With GW (G₀W₀@PBE), we obtain for löllingite (As2Fe) a computed widest gap near the Fermi level of 0.409 eV and a computed gap between filled and empty levels of 0.409 eV. Measurements on it find a band gap of 0.2 eV (marcasite, single crystal, electrical resistivity).

With RPBE, we obtain for CrLiSSe (space group No. 160) a computed widest gap near the Fermi level of 1.001 eV and a computed gap between filled and empty levels of 1.001 eV.